First-principles data

We ran GGA-PBEsol on WMoO6 (Pmm2) (+3.38% shear strain between [010] and [100]) and found that its calculated band gap is 0.16 eV. We ran HSE06@PBE on Ge6 Se7 Sn2 Te1 (#6) (biaxially strained by +1.5% in the (001) plane) and found that its calculated smallest direct gap is 0.554 eV. We ran PET-MAD-S 1.6 (machine-learned potential) on SnSi3 (P3m1) and found that its lowest optical phonon at the zone centre (negative if imaginary) is 49.48 cm⁻¹. We ran GGA-PBE on Br4 Ge1 Sr4 (#215) (at the lattice parameters of Ca4GeBr4) and found that its calculated band gap is 0.32 eV. When In2 Ni1 O6 Ti1 (#187) is calculated with PET-OMat-S (machine-learned potential), the volume is 12.3 Å³ per atom. We ran LDA (VWN) on vanadium dioxyfluoride (VO2F) (#123) (at the lattice parameters of NbO2F) and found that its net magnetic moment is 0.00 μB per atom. When Hf3SnO8 (P4/mmm) is calculated with MACE-MPA-0 (machine-learned potential), the volume is 11.0 Å³ per atom. When Ca7 La1 (#187) is calculated with r²SCAN, the lattice constant a is 7.841 Å, the lattice constant c is 6.402 Å, the density is 2.043 g/cm³, the mean distance to the nearest neighbour is 3.891 Å, the shortest distance from La to its first shell of neighbours is 3.898 Å and the longest distance from La to its first shell of neighbours is 3.921 Å. When Hf1 Nb2 O8 W1 (#35) is calculated with GGA-PBEsol, the volume is 11.8 Å³ per atom. When PdSe (Fm-3m) is calculated with SCAN, the density of states within about 0.2 eV of the Fermi level is 0.531 states/eV per atom and the mean Fermi velocity is 9.943 10⁵ m/s. We ran GGA-PBE on C2 Hf1 Nb1 (#166) (at the lattice parameters of TaNbC2) and found that its density of states within about 0.2 eV of the Fermi level is 0.300 states/eV per atom and its mean Fermi velocity is 6.608 10⁵ m/s. We ran GGA-PBEsol on GeSi2C2Sn (P3m1) (+3.6% biaxial strain in the (0001) plane) and found that its strain normal to the (0001) plane is -1.344 %. When Al2 Ga1 In2 P5 (#8) is calculated with PET-MAD-S 1.6 (machine-learned potential), the elastic Debye temperature is 381.4 K. When AuSn2 (Fm-3m) is calculated with SevenNet-0 (machine-learned potential) (remark: without LO-TO splitting), the highest zone-center phonon frequency is 82 cm⁻¹. When C2 Hf1 Si1 (#156) is calculated with PBE0@PBE, the calculated band gap is 2.21 eV. When CaF2-type nickel disilicide (-2% axial strain in the [001] direction) is calculated with revPBE, the calculated band gap is 0.00 eV. When Ta6CN5 (P2/m) (at 3 GPa) is calculated with GGA-PBEsol, the density of states within about 0.4 eV of the Fermi level is 0.374 states/eV per atom. When TaVSe5 (I4mm) (at 3 GPa) is calculated with GGA-PBE, the volume is 34.9 Å³ per atom. We ran revPBE+D3(BJ) on Sn2GeSiO8 (P2/m) (+3% biaxial strain in the (001) plane) and found that its energy relative to the unstrained cell is 16.87 meV/atom and its mean in-plane stress, positive in tension is 8.607 GPa. When B1 In1 N4 Sc2 (#10) is calculated with GGA-PBE, the mean electron effective mass is 0.35 electron masses. We ran SevenNet-l3i5 (machine-learned potential) on As2 Cd1 Sr1 Zn1 (#156) and found that its volume is 25.0 Å³ per atom. When Al3 N8 Nb3 (#174) is calculated with GGA-PBEsol, the hole mass (harmonic mean over directions) is 1.309 m_e. We ran HSEsol on Cu1 Li2 Sb1 (#225) (at the lattice parameters of NaLi2Sb) and found that its calculated band gap is 0.00 eV. When Al1 Ga1 O3 (#155) (ordered R32 structure with 12% unlike-atom pairs) is calculated with PBE0@PBE, the calculated band gap is 6.52 eV. Experimentally, Al1 Ga1 O3 (alloy, R-3c) has a band gap of 6.45 eV (film, XPS energy-loss onset).